Calculated properties

formula; symmetry; system; method; calculated electronic band gap [eV]; measured
Sn2PtSeS5; Cm; -; HSE06; 2.2; -
MgMoSe4; C2/c; -3% biaxial strain in the (010) plane; LDA; 0.0; -
GaBiO4; Cmmm; -; HISS; 2.2; -
Ac2O3 (actinium sesquioxide); P-3m1; -; PBEsol; 3.5; -
Sr2CaSbBr2Cl; P4/mmm; -; HISS; 2.5; -
ordered InSbSe0.5S0.5Te2; Cm; -; r2SCANh; 0.6; -
BaAl2B2O7; R32; -; r2SCAN+D3(BJ)-ATM; 3.0; optical gap = 6.19 eV
Ag3Si; P63/mmc; -; PBEsol; 0.0; -
ordered SiS0.5Se1.5; C2; on the lattice of Ge2SSe3; PBEsol0; 4.0; -
La5YAu4Zn2; I4mm; -; HSE06; 0.0; -
TlHSe; P-1; -; RS-DDH; 1.4; -
CoV; Pm-3m; -; HSEsol; 0.0; -
In2TlAl2Sb5; Imm2; at 1.5 GPa; r2SCAN; 0.4; -
MgCd2BeS4; Pm; -; DD-RSH-CAM; 3.6; -
MgAsO3; R-3; -; HISS+SOC; 3.7; -
MgHfN2; R-3m; -; HSE06; 2.2; -
Sr2CdO2ClBr; I4mm; on the lattice of Sr2ZnO2ClBr; HSE06; 1.9; -
ZrNbPd2Ga2; Pm; -; r2SCAN+D3(BJ); 0.0; -
SrPbN2; I-42d; -; GW (G₀W₀@HSE06); 1.3; -
Cs2WO2S2; C2/c; -2.25% biaxial strain in the (001) plane, other dimensions held; r2SCAN+rVV10+SOC; 2.8; -
SrCuAgSiSSe3; P1; on the lattice of SrCuAgGeSSe3; PBEsol; 0.7; -
ordered Cd0.5Zn0.5Sn0.5Ge0.5Se2; Pm; -; LDA; 0.4; -
HgIn2Se2; R-3m; -; WC; 0.9; -
GaBr2I; C2/m; at 2 GPa; HSE06+D3; 3.8; -
TaNi6Cu; P-6m2; -; r2SCAN+rVV10; 0.0; -
In2HfZn3; P4/mmm; -; HSE06; 0.0; -
Ca3SnSe4; P4/mmm; -1.6% biaxial strain in the (001) plane; HSE06; 0.6; -
TiFeCoSi; F-43m; +0.75% biaxial strain in the (001) plane; PBEsol+DMFT; 0.0; -
AlB2N3; Imm2; -0.5% uniaxial strain along [010]; PBEsol; 2.9; -
ordered Hg0.5Mg0.5Se; Pmc2_1; -; HLE17; 1.4; -
Ti3WNi2; P4/mmm; on the lattice of Ti3WIr2; WC; 0.0; -
LiScSn2O6; R3; +2.4% uniaxial strain along [0001]; r2SCAN+rVV10; 3.3; -